[DFT (LDA)] Ge6Ni2Ru (space group P-3m1): VRH shear modulus G = 29.27 GPa, VRH Young's modulus = 81.91 GPa, elastic constant C11 = 169.2 GPa, elastic constant C12 = 121.7 GPa, elastic constant C13 = 109.7 GPa, elastic constant C33 = 198.4 GPa
[revTPSS] As2BaMn2 (space group I4/mmm): net magnetic moment μ = 0.0 μB/atom
[r2SCAN+rVV10] PtS4Ti (space group C2/m), on the lattice of ZrPtS4: average nearest-neighbor distance ⟨d_NN⟩ = 2.422 Å, average nearest-neighbor distance at the 6-coordinate Ti site = 2.460 Å
[r2SCAN+rVV10] Li2CaGeO4 (space group I-42m): average electron effective mass = 0.48 m_e
[WC] W (space group Fm-3m): mean atomic volume = 16 Å³/atom; vs measured: W (Im-3m): volume = 15.85 Å³/atom (diffraction)
[RPBE] rhombohedral GeTe: mean atomic volume = 30 Å³/atom; vs measured: GeTe (Fm-3m): volume = 27.27 Å³/atom (diffraction)
[DFT-PBE] NbP (space group P63/mmc): mean atomic volume = 19 Å³/atom
[DFT-r2SCAN] barium monoferrite (BaFe2S4), +1.6% biaxial strain in the (001) plane (remark: doubtful): average electron effective mass = 2.98 m_e
[DFT-PBEsol] BaO6PbZr2 (space group Cm), -2.25% biaxial strain in the (100) plane, other dimensions held: average nearest-neighbor distance ⟨d_NN⟩ = 2.137 Å, min. Zr–1NN distance = 2.017 Å, first-shell Zr bond distance (max.) = 2.127 Å
[DFT (LDA)] C2GeSn2 (space group Imm2): mean atomic volume = 17 Å³/atom
[HSE06@PBE] BaPSe3 (space group P21/c): computed lowest direct band-gap energy E_dir = 3.080 eV
[PET-OMAD-S (machine-learned potential)] Al2As2KLa (space group Pm): formation energy from the elements = -0.5 eV per atom
[AM05] Ag2Sn2SrZr (space group R3m), +0.8% biaxial strain in the (0001) plane: computed band gap = 0.0 eV
[DFT-PBEsol] LaLuO3 (space group P3m1), +1.5% uniaxial strain along [11-20]: unit-cell edge length a = 3.707 Å, unit-cell parameter c = 5.855 Å, D_calc = 8.506 g/cm3, average nearest-neighbor distance ⟨d_NN⟩ = 2.250 Å, min. La–1NN distance = 2.319 Å, first-shell La bond distance (max.) = 2.621 Å
[DFT (LDA)] BrKO3 (space group R3m), +3% shear strain between [0001] and [11-20]: hole effective mass (harmonic mean over directions) = 0.769 m_e, strain energy = 1.153 meV per atom, shear stress τ = 0.826 GPa
[DFT-PBE] tetragonal perovskite O3RuSr (space group I4/mcm): mean atomic volume = 12 Å³/atom; vs measured: O3RuSr (Pnma): volume = 12.08 Å³/atom (diffraction)